First-principles data

Task: estimate the PBE+D3(BJ) result for rock salt silver monofluoride (Fm-3m, no. 225).
Answer: V/N 15 A^3/atom
In the lab, AgF (Fm-3m) shows a volume of 14.89 Å³/atom (diffraction).

Q: What does PBE+D3(BJ) give for Hf3ZrSe3STe4 (Cm)?
A: The V/N is 26 A^3/atom.